formula  symmetry  system  experiment  method  cell volume per atom [Å³ per atom]
ZrNiCuSi2  I-4m2  -  -  TM  14
CuAl2NSe2  I-4m2, no. 119  -  -  r2SCAN meta-GGA  17
CBrN  R3m, no. 160  -  -  DFT-LDA  20
NiAs-type PtSn  P63/mmc, no. 194  -  volume 19.81 Å³/atom (diffraction)  r2SCAN meta-GGA  20
Ba2BiH  P4/nmm, no. 129  -  -  r2SCANh  33
Xe  Im-3m, no. 229  -  -  PET-OMat-S+D3(BJ) (machine-learned potential)  64
Mg2Fe10As3P  C2, no. 5  -  -  DFT (PBEsol)  13
Be2Zn5S4Se3  R3m, no. 160  -  -  r2SCAN meta-GGA  19
Sc2FeGa4Sn2  I4/mmm, no. 139  biaxial ε∥ = -0.75%, (001) plane  -  DFT-LDA  18
CdHgSe2  P4/mmm, no. 123  external pressure of 1 GPa  -  r2SCAN meta-GGA  23
LaEuAg2Cu2Ge4  C222, no. 21  -  -  DFT (PBEsol)  19
HfNbSe3Te  P3m1, no. 156  -  -  rVV10  26
C8H8Br4  P21/c  at 2 GPa  C8H8Br4 (P21/c) at ambient pressure: volume 13.40 Å³/atom (173 K, diffraction)  PET-OMat-S+D3(BJ) (machine-learned potential)  12
Zr3Ti3C2N4  Pmm2, no. 25  -  -  PET-OMAD-S (machine-learned potential)  11
Ag2CuInS4  I-42m  +1.6% biaxial strain in the (001) plane  -  PET-OMat-S (machine-learned potential)  23
AuCu3-type LaSn3  -  -  volume 27.34 Å³/atom (diffraction)  PBEsol+U  27